* ordered Si$_{0.5}$Ge$_{0.5}$ [#164]: TPSS mean atomic volume 21.1 Å3/atom
* MgCd2S3 [P-3m1]: DFT-LDA mean atomic volume 18.8 Å3/atom
* RuRh2Zn [I-4m2]: HSE06 hybrid DFT mean atomic volume 13.4 Å3/atom
* Cd3Zn3S2Te4 [Cm]: PET-OMAD-S (machine-learned potential) mean atomic volume 27.8 Å3/atom
* Al$_{3}$Co$_{2}$W [#123]: PET-OMAD-S (machine-learned potential) mean atomic volume 12.5 Å3/atom
* KRbS$_{4}$Sb$_{2}$ [#5], (001) in-plane biaxial strain of +0.8%: PET-OMat-S+D3(BJ) (machine-learned potential) mean atomic volume 30.4 Å3/atom
* ordered Ge$_{0.875}$Sn$_{0.125}$ [#8]: r2SCAN meta-GGA mean atomic volume 24.3 Å3/atom
* CFLaN$_{2}$ [#63]: GGA-PBEsol mean atomic volume 12.9 Å3/atom
* AlB4N5 [R3m]: PET-MAD-S 1.6 (machine-learned potential) mean atomic volume 6.8 Å3/atom
* AlCuNi$_{2}$ [#119]: r2SCAN meta-GGA mean atomic volume 11.3 Å3/atom
* ordered Sn$_{1.5}$Ge$_{1.5}$Pb$_{2}$ [#160]: r2SCAN meta-GGA mean atomic volume 33.9 Å3/atom
* In2SrF4 [I4/mmm]: rVV10 mean atomic volume 19.0 Å3/atom
* Hf$_{3}$Se$_{4}$Te$_{2}$ [#12], (100) in-plane biaxial strain of -4.5%: optB88-vdW mean atomic volume 27.1 Å3/atom
* ordered In$_{0.5}$Ga$_{0.5}$Te [#156], (0001) in-plane biaxial strain of +2.4%: r²SCAN+D3(BJ) mean atomic volume 34.1 Å3/atom
* MgNb$_{2}$Ni$_{3}$ [#123], (001) in-plane biaxial strain of -1.6%: HSE06 hybrid DFT mean atomic volume 13.5 Å3/atom
* AuCaP [#194]: GGA-PBEsol mean atomic volume 20.3 Å3/atom [experimental value: volume 20.47 Å³/atom (diffraction)]
* elemental selenium (Se) [#154]: PET-OMat-S+D3(BJ) (machine-learned potential) (remark: doubtful: it relaxed to a cell whose proportions differ from the given one's by over 8%) mean atomic volume 27.5 Å3/atom [experimental value: Se (P21/c): volume 30.13 Å³/atom (diffraction)]
* Ag$_{2}$V$_{3}$ [#139]: GGA-PBEsol mean atomic volume 14.5 Å3/atom
* CaCu$_{2}$GeTe$_{4}$ [#121]: PBEsol+D3 mean atomic volume 28.7 Å3/atom
* LuS$_{4}$Sc$_{2}$ [#12]: HSE12s mean atomic volume 21.0 Å3/atom
* NbPd$_{3}$V$_{2}$ [#123]: MACE-MPA-0 (machine-learned potential) mean atomic volume 14.9 Å3/atom
* As$_{2}$BaTi [#194]: r2SCAN meta-GGA mean atomic volume 24.7 Å3/atom
* TiRhCu2 [I4/mmm]: r²SCAN+rVV10 mean atomic volume 12.8 Å3/atom
* fluorite-type cobalt disilicide [#225]: rVV10 mean atomic volume 13.0 Å3/atom [experimental value: volume 12.87 Å³/atom (diffraction)]
* strontium metasilicate (SrSiO$_{3}$) [#19]: GGA-PBEsol mean atomic volume 14.0 Å3/atom [experimental value: SrSiO3 (C2/c): volume 14.92 Å³/atom (293 K, diffraction)]
* Br$_{2}$Cs$_{2}$F$_{4}$Ge [#139]: r²SCAN+SOC mean atomic volume 28.9 Å3/atom
* Ca$_{3}$OSi [#74], (001) in-plane biaxial strain of +2%: r²SCAN+D3(BJ) mean atomic volume 21.0 Å3/atom [experimental value: unstrained Ca3OSi (Pnma): volume 20.98 Å³/atom (diffraction)]
* Br$_{4}$ClGa$_{2}$I [#8]: HSE06+D3 mean atomic volume 29.4 Å3/atom
* Al$_{3}$As$_{2}$Sb [#119]: PET-OMat-S+D3(BJ) (machine-learned potential) mean atomic volume 24.8 Å3/atom
* CdHg$_{2}$S$_{5}$SeZn$_{3}$ [#8], (001) in-plane biaxial strain of +2.4%: GGA-PBEsol mean atomic volume 23.1 Å3/atom
* BeCdP₄SiSn [I-4]: GGA-PBEsol mean atomic volume 20.4 Å3/atom
* GeRu$_{2}$ [#71]: OFR2 mean atomic volume 14.3 Å3/atom